First-principles data

crystal; space group; case; method; remark; result; experiment
RhCu11; No. 12; -; HSE06; -; near-Fermi-level density of states (DOS, window half-width ≈ 0.4 eV) 0.276 states/eV per atom; -
W3NbS6Te2; No. 44; -; rev-vdW-DF2; -; near-Fermi-level density of states (DOS, window half-width ≈ 0.4 eV) 0.334 states/eV per atom; -
TiRu6Al5; Cmmm; -; PBEsol; -; near-Fermi-level density of states (DOS, window half-width ≈ 0.4 eV) 0.736 states/eV per atom; -
YPdAu4; No. 63; -; HSE06; -; "near-Fermi-level density of states (DOS, window half-width ≈ 0.4 eV) 0.269 states/eV per atom; relative total energy (R3m phase taken as zero) 16.66 meV/atom"; -
Sr4Cr3O10; I4/mmm; -0.8% biaxial strain in the (001) plane; PBEsol; not the ground state; "near-Fermi-level density of states (DOS, window half-width ≈ 0.4 eV) 0.454 states/eV per atom; near-E_F spin polarization 83.20 %; highest spin moment of any atom 1.810 Bohr magnetons; strain energy 1.319 meV/atom; avg. in-plane stress (+ = tension) -2.392 GPa"; -
Zr4FeN2; No. 63; ferromagnetically ordered; r2SCAN; -; "near-Fermi-level density of states (DOS, window half-width ≈ 0.4 eV) 0.475 states/eV per atom; near-E_F spin polarization 6.55 %"; -
Cr2Se3; P-31c; +1% biaxial strain in the (0001) plane; r2SCAN; -; "near-Fermi-level density of states (DOS, window half-width ≈ 0.4 eV) 0.159 states/eV per atom; near-E_F spin polarization 88.38 %; highest spin moment of any atom 3.243 Bohr magnetons; strain energy 1.567 meV/atom; avg. in-plane stress (+ = tension) 1.277 GPa"; unstrained Cr2Se3 (R-3): ordered moment 2.6 μB (for Cr, 6.5 K, quoted from the magnetic structure study of Adachi et al.)
VPbO2; No. 166; parallel spin configuration; LDA; -; "near-Fermi-level density of states (DOS, window half-width ≈ 0.4 eV) 0.742 states/eV per atom; near-E_F spin polarization 87.60 %; highest spin moment of any atom 1.342 Bohr magnetons"; -
Al3B5P5As3; P3m1; -; LDA; -; near-Fermi-level density of states (DOS, window half-width ≈ 0.4 eV) 0.120 states/eV per atom; -
Ni6CuAgGa4; No. 139; -; LDA (VWN); -; near-Fermi-level density of states (DOS, window half-width ≈ 0.4 eV) 0.498 states/eV per atom; -
Y2C3; No. 220; pressure: 4 GPa; vdW-DF3-opt1; -; near-Fermi-level density of states (DOS, window half-width ≈ 0.4 eV) 0.352 states/eV per atom; -
WSi2; No. 62; -0.8% isotropic strain within the (001) plane; r2SCAN; -; "near-Fermi-level density of states (DOS, window half-width ≈ 0.4 eV) 0.093 states/eV per atom; strain energy 2.600 meV/atom; avg. in-plane stress (+ = tension) -3.757 GPa"; -
In4SnSb2Se; Aem2; -; PBEsol; -; "near-Fermi-level density of states (DOS, window half-width ≈ 0.4 eV) 0.106 states/eV per atom; energy per atom referenced to the I-42m atomic arrangement 12.59 meV/atom"; -
Ba2Mg6Si2Ge; No. 8; -; PBEsol; -; "near-Fermi-level density of states (DOS, window half-width ≈ 0.4 eV) 0.400 states/eV per atom; energy per atom referenced to the Amm2 atomic arrangement 0.018 meV/atom"; -
La6P2SbAs3; No. 8; constrained to the Y6P2SbAs3 lattice; r2SCAN; -; near-Fermi-level density of states (DOS, window half-width ≈ 0.4 eV) 0.185 states/eV per atom; -
Ag2GeSSe2; No. 36; -2.4% isotropic strain within the (001) plane; LDA; -; near-Fermi-level density of states (DOS, window half-width ≈ 0.4 eV) 0.099 states/eV per atom; -
HfWN2; P-6; -1.6% biaxial strain in the (10-10) plane; HSE06; -; near-Fermi-level density of states (DOS, window half-width ≈ 0.4 eV) 0.097 states/eV per atom; -
Mg4Cd3Se5Te2; No. 160; -; SCAN; -; near-Fermi-level density of states (DOS, window half-width ≈ 0.4 eV) 0.084 states/eV per atom; -
Pd5Ag2Cu2Sn3; No. 44; uniaxial strain ε = -1.2% along [001]; HSE06; -; near-Fermi-level density of states (DOS, window half-width ≈ 0.4 eV) 0.298 states/eV per atom; -
Al2TaC2; No. 12; chemically ordered, Immm; HSE06; -; near-Fermi-level density of states (DOS, window half-width ≈ 0.4 eV) 0.300 states/eV per atom; -
Bi2SbSe4; Imma; on the lattice of Bi2SbTe4; r2SCAN; -; near-Fermi-level density of states (DOS, window half-width ≈ 0.4 eV) 0.418 states/eV per atom; -
Nb4O5; P42/nmc; -1.2% biaxial strain in the (100) plane; MS2; -; near-Fermi-level density of states (DOS, window half-width ≈ 0.4 eV) 0.281 states/eV per atom; -
Mn6Fe3Co2Ni; Cm; Cm order with 33% unlike pairs; HSEsol; -; near-Fermi-level density of states (DOS, window half-width ≈ 0.4 eV) 0.824 states/eV per atom; -
Ti8CuPdZn2; No. 139; -; PBEsol; -; "near-Fermi-level density of states (DOS, window half-width ≈ 0.4 eV) 0.805 states/eV per atom; G_VRH 53.75 GPa; Young's modulus E in the Hill approximation 142.2 GPa; C11 190.3 GPa; C12 87.78 GPa; C13 123.1 GPa"; -
PuIn2; No. 65; +2.25% isotropic strain within the (100) plane; TASK; not the ground state; "near-Fermi-level density of states (DOS, window half-width ≈ 0.4 eV) 1.455 states/eV per atom; highest spin moment of any atom 5.630 Bohr magnetons"; -
ordered FeCoPd2As1.5P0.5; No. 42; +3.6% shear deformation between [010] and [001]; optB88-vdW; -; near-Fermi-level density of states (DOS, window half-width ≈ 0.4 eV) 0.829 states/eV per atom; -
Pt3SnSb2; No. 63; -; r2SCAN+rVV10+SOC; -; near-Fermi-level density of states (DOS, window half-width ≈ 0.4 eV) 0.411 states/eV per atom; -
ordered Hf0.75Zr0.25Sb0.5As0.5; No. 164; -; PBEsol; doubtful: the average over energy may be far from the value at the Fermi level itself, and can even change the other way; near-Fermi-level density of states (DOS, window half-width ≈ 0.4 eV) 0.269 states/eV per atom; -
C12H8Br2AgN4; P-1; on the lattice of C12H8Br2CuN4; rVV10; doubtful: a missing or small moment may come from starting with too little spin, or none; near-Fermi-level density of states (DOS, window half-width ≈ 0.4 eV) 0.104 states/eV per atom; -
Sr3RuFe2O9; No. 164; -1% isotropic strain within the (11-20) plane; r2SCAN; -; "near-Fermi-level density of states (DOS, window half-width ≈ 0.4 eV) 0.191 states/eV per atom; near-E_F spin polarization 3.01 %; highest spin moment of any atom 3.518 Bohr magnetons; strain energy 2.400 meV/atom; avg. in-plane stress (+ = tension) -3.118 GPa"; -
ordered Ti0.8Zr0.2Se2; No. 164; -; TM; -; near-Fermi-level density of states (DOS, window half-width ≈ 0.4 eV) 0.328 states/eV per atom; -
TiMo3Se5Te3; No. 8; (100) biaxial strain, ε_∥ = +2.25%, ε_⊥ = 0; OFR2; -; near-Fermi-level density of states (DOS, window half-width ≈ 0.4 eV) 0.409 states/eV per atom; -